DFT results

rhombohedral InGa<sub>2</sub>B<sub>2</sub>Bi<sub>5</sub> (R3m) ((0001)-plane biaxial strain: +3.6%) was studied in SCAN+rVV10, where its theoretical band gap E<sub>g</sub> equals 0.0 eV.
Within HISS, Zr2Ir2Cu (C2/c) (remark: doubtful: it relaxed to a cell whose proportions differ from the given one's by over 8%) is found to have a theoretical band gap E<sub>g</sub> of 0.0 eV.
InHOSe (P21/m) was studied in EV93, where its theoretical band gap E<sub>g</sub> equals 1.4 eV.
Within HLE17, SbSO (I4/mmm) (on the lattice of BiSO) is found to have a theoretical band gap E<sub>g</sub> of 0.5 eV.
Within MN15, rhombohedral CsCrTe<sub>2</sub> (R3m) (at a pressure of 2 GPa) is found to have a theoretical band gap E<sub>g</sub> of 1.8 eV.
Within DFT-PBEsol, monoclinic SrTeO<sub>3</sub> (P2<sub>1</sub>/c) is found to have a theoretical band gap E<sub>g</sub> of 3.6 eV.
Within HISS, VPtSe2Te2 (Cm) (spins up-up-down) is found to have a theoretical band gap E<sub>g</sub> of 0.0 eV.
Within HISS, orthorhombic Nb<sub>4</sub>W<sub>2</sub>Si<sub>3</sub>Ge (Immm) is found to have a theoretical band gap E<sub>g</sub> of 0.0 eV.
Within DFT-r2SCAN, InGaPSb (P-4m2) (remark: doubtful: so small a gap may close between the k-points) is found to have a theoretical band gap E<sub>g</sub> of 0.1 eV.
Within OFR2, trigonal Au<sub>3</sub>InBi (P3m1) ((0001)-plane biaxial strain: +2%) is found to have a theoretical band gap E<sub>g</sub> of 0.0 eV.
Within DFT-HSE06, Ge2Sn2Se3Te (Amm2) is found to have a theoretical band gap E<sub>g</sub> of 0.5 eV.
orthorhombic InSb (Pmna) (uniaxially strained by +1.5% along [001]) was studied in v2-sregTM, where its theoretical band gap E<sub>g</sub> equals 0.0 eV. In experiments on unstrained InSb (F-43m), the band gap is 0.16 eV.
Within MS1, rhombohedral RuCo<sub>3</sub>Cu (R3m) is found to have a theoretical band gap E<sub>g</sub> of 0.0 eV.
VB (Pnma) was studied in PBEsol+DMFT, where its theoretical band gap E<sub>g</sub> equals 0.0 eV. In experiments on VB (Cmcm), the band gap is 0 eV (metallic, no gap).
Within DFT-HSE06, AlGaB4 (Fddd) is found to have a theoretical band gap E<sub>g</sub> of 0.0 eV.
Within LAK, tetragonal MgIn<sub>2</sub>SiN<sub>4</sub> (I-42m) ((001)-plane biaxial strain: +2.4%) is found to have a theoretical band gap E<sub>g</sub> of 1.9 eV.